Computed values

SCAN run on β-TaNO [P21/c], (001) surface, 7.6 Å film finished: electron affinity (EA) = 5.03 eV
PBEsol run on Ga2Al2SiO8 [C2/m, #12], neutral vacancy on the Al sublattice (VAl), 26-atom supercell finished: calculated largest eigenvalue gap in the neighborhood of the Fermi level = 3.370 eV, calculated energy gap between occupied and unoccupied states = 0.000 eV
HSE06@PBE run on trirutile MgTa2O6(001) slab, 13.8 Å thick layer finished: calculated smallest direct gap = 4.687 eV; vs observed: MgTa2O6 (P42/mnm): optical gap 4.28 eV (at an unstated temperature, from the absorption edge in transmission, on a single crystal)
PBE run on O3-NaTiO2, neutral vacancy on the Ti sublattice (VTi), 28-atom supercell, elemental reference states finished: formation enthalpy = 0.85 eV
LDA run on Sn4Ge3Si5 [Cm], neutral Si vacancy (site 1 of 5), 36-atom cell finished: maximum atom-resolved spin moment = 0.000 μ_B
PBEsol run on InAl2P2As [P3m1], (11-20) surface, 4.0 Å film finished: electron affinity (EA) = 3.77 eV
PBEsol run on rubidium gadolinium selenide RbGdSe2 [R-3m, #166], (11-20) surface, 4.2 Å thick layer finished: maximum atom-resolved spin moment = 6.802 μ_B
rev-vdW-DF2 run on NbWSSe3 [P3m1, #156], neutral W-on-Se antisite (WSe) (site 2 of 3), 24-atom supercell, elemental reference states finished: formation enthalpy = 4.52 eV
r2SCAN run on AgTaS3 [Cmcm], (110) surface, 13.2 Å film finished: IP = 5.78 eV
PBE run on In2GaAl3P6 [Cm], neutral Al vacancy (site 1 of 2), 36-atom cell finished: avg. 1NN radial relaxation around the defect (+ outward, − inward) = -0.022 Å, max. displacement of host atoms = 0.304 Å
WC run on PdPt intermetallic, (101) thin film, around 11 Å thick, {111} surface in the parent cubic setting, substitutional Au on the outermost Pd sites finished: calculated electronic band gap = 0.00 eV
PBE run on MgTaNbO6 [P42nm] finished: mean atomic volume = 11.7 Å^3/atom